cubic thallium monochloride (TlCl) in Fm-3m, I-on-Cl substitution, 1 in 16; DFT-r2SCAN; calculated widest gap near the Fermi level: 2.732 eV; calculated gap between filled and empty levels: 2.732 eV [observed: undoped TlCl (cubic, Pm-3m): band gap 3.2 eV]
trigonal ordered W0.5Mo0.5S2 in P-3m1, Cl-on-S substitution (site 1 of 4), 4.17% Cl; DFT (LDA); calculated widest gap near the Fermi level: 0.380 eV; calculated gap between filled and empty levels: 0.000 eV [observed: undoped W0.5Mo0.5S2 (alloy, P63/mmc): band gap 1.4 eV (photoluminescence at ambient conditions)]
cubic molybdenum monocarbide (MoC) in F-43m, (110) face, 11.5 Å film; DFT-PBEsol; mean distance to the nearest neighbour: 1.982 Å; distance between the film's outermost nuclei: 10.23 Å; shortest distance between two atoms: 1.920 Å
monoclinic WGeSi in Cm; DFT-r2SCAN; lattice constant a: 8.627 Å; lattice constant b: 3.268 Å; lattice constant c: 12.66 Å; density: 11.07 g/cm³; mean distance to the nearest neighbour: 2.615 Å; β of the conventional cell: 106.9 °
WC-type MoN in P-6m2, (11-20) surface, 8.5 Å film; DFT-PBEsol; mean distance to the nearest neighbour: 2.104 Å; distance between the film's outermost nuclei: 6.988 Å; shortest distance between two atoms: 2.062 Å
(110) tetragonal RhTaO4 surface in I4_1md, 9.5 Å film; DFT-r2SCAN; calculated band gap: 0.82 eV
(001) monoclinic KSbS2 surface in C2/c, 14.6 Å film; DFT-PBEsol; surface energy: 0.19 J/m²
(11-20) trigonal NiCuAl surface in P3m1, 4.0 Å film; EAM (force field); surface energy: 1.59 J/m²
(11-20) rhombohedral TaNbCN surface in R3m, 9.5 Å film; DFT-r2SCAN; density of states within about 0.2 eV of the Fermi level: 0.436 states/eV per atom
(001) monoclinic CoPdGeSi surface in P2_1, 4.7 Å film; DFT-PBEsol; density of states within about 0.2 eV of the Fermi level: 0.789 states/eV per atom
monoclinic Bi3SbTe6 in Pm, free-standing 2D crystal, 2 layers; PBE+D3(BJ) (remark: doubtful); cleavage energy: 0.35 J/m²
Ge4STeSe2, free-standing 2D crystal; DFT-PBEsol (remark: doubtful); electron affinity: 3.39 eV
(110) zinc-blende cadmium monosulfide surface, 8.3 Å film; DFT-PBEsol; ionization potential: 6.00 eV [observed: CdS (phase not stated): ionisation energy 6.7 eV (single crystal, (110) face, 1x1 surface)]
Al3PAs2 in I-4m2, (100) surface, 6.0 Å film; PBEsol+D3(BJ); electron affinity: 5.01 eV
rutile GeO2 in P42/mnm, (100) surface, 6.6 Å film; DFT-PBE; ionization potential: 8.45 eV
rhombohedral dibismuth tritelluride (Bi2Te3) in R-3m; optB88-vdW (remark: doubtful: it includes the strain energy of another functional's geometry); formation energy: -0.22 eV per atom [observed: formation enthalpy -79.21 kJ/mol (powder, 298 K, EMF of concentration cells)]